First-principles data

formula; symmetry; method; cell volume per atom [Å³/atom]; measured
Ti4PtBi2; I4/mcm; r2SCAN; 20.6; -
cubic LiHfOs2H6 (lithium hafnium osmium hydride); Fm-3m; r2SCAN; 8.5; -
orthorhombic AsCCr3; Cmcm; r2SCAN; 12.6; -
SrZrAsH; P4/nmm; PBEsol; 20.4; -
orthorhombic ScMnIn intermetallic; Imma; r2SCAN; 20.3; -
tetragonal P2S6Zr; P4_2/m; PBE; 25.3; -
tetragonal Cs2HgSn intermetallic; P-4m2; r2SCAN; 51.1; -
FeSi-type MnSi; -; r2SCAN; 11.8; volume 11.82 Å³/atom (diffraction)
hexagonal B2O3; P6_1; r2SCAN; 7.2; B2O3 (P3121): volume 9.05 Å³/atom (diffraction)
orthorhombic Zr2TiSi6 (zirconium titanium silicide); Cmcm; r2SCAN; 15.9; -
monoclinic Rb2CrO4 (rubidium chromium oxide); C2/m; r2SCAN; 18.7; Rb2CrO4 (Pnma): volume 18.45 Å³/atom (293 K, diffraction)
hexagonal YPtP (yttrium platinum phosphide); P6_3/mmc; PBE; 19.2; -
monoclinic ZnNiF5 (zinc nickel fluoride); C2/c; r²SCAN+U; 11.3; -
K2AgInF6; R-3; r2SCAN; 16.6; -
cubic Li2Ca intermetallic; Fd-3m; r2SCAN; 28.5; volume 28.94 Å³/atom (diffraction)
tetragonal SrAg2O4 (strontium silver oxide); I4_1/a; r2SCAN; 13.7; -